Calculated properties

Compound & Symmetry & Case & expt. & Theory & Remark & Result \\
\hline
Sn$_2$ZrF$_8$ (tin zirconium fluoride) & No. 12 & - & - & rVV10 & doubtful & average electron effective mass 1.20 m₀ \\
SrMgNBr & No. 166 & - & - & HSE & - & calculated band gap 3.07 eV \\
hexagonal TaB$_2$ & - & - & volume = 8.90 Å³/atom (diffraction) & rSCAN & - & mean atomic volume 9.1 Å^3/atom \\
Hf$_2$CrN$_3$ (hafnium chromium nitride) & No. 71 & -0.75% biaxial strain parallel to (001) & - & r²SCAN & - & net spin moment 0.43 μ_B/atom \\